{"compound": "Sr2Zn2Al intermetallic", "space_group": "Immm", "method": "LDA", "average volume per atom [Å3/atom]": 24.2}
{"compound": "HgMg5S3Se3", "space_group": "P3m1", "method": "PBEsol", "average volume per atom [Å3/atom]": 24.8}
{"compound": "ZrFe2Ga intermetallic", "space_group": "Fm-3m", "method": "MS2", "average volume per atom [Å3/atom]": 13.4}
{"compound": "B2O6PtSr", "space_group": "R-3", "system": "P = 2 GPa", "method": "r²SCAN", "average volume per atom [Å3/atom]": 11.3}
{"compound": "Xe", "space_group": "Pm-3n", "method": "HSE06+D3", "average volume per atom [Å3/atom]": 75.3}
{"compound": "BaN2S4SrTa2", "space_group": "I4mm", "method": "SevenNet-0 (machine-learned potential)", "average volume per atom [Å3/atom]": 20.6}
{"compound": "zinc-blende BP", "space_group": "F-43m", "system": "-2.4% uniaxial strain along [001]", "method": "PBEsol", "average volume per atom [Å3/atom]": 11.4, "experimental value": "unstrained BP (F-43m): volume = 11.77 Å³/atom (diffraction)"}
{"compound": "PtAuGa intermetallic", "space_group": "P6_3/mmc", "method": "PBEsol", "average volume per atom [Å3/atom]": 15.5}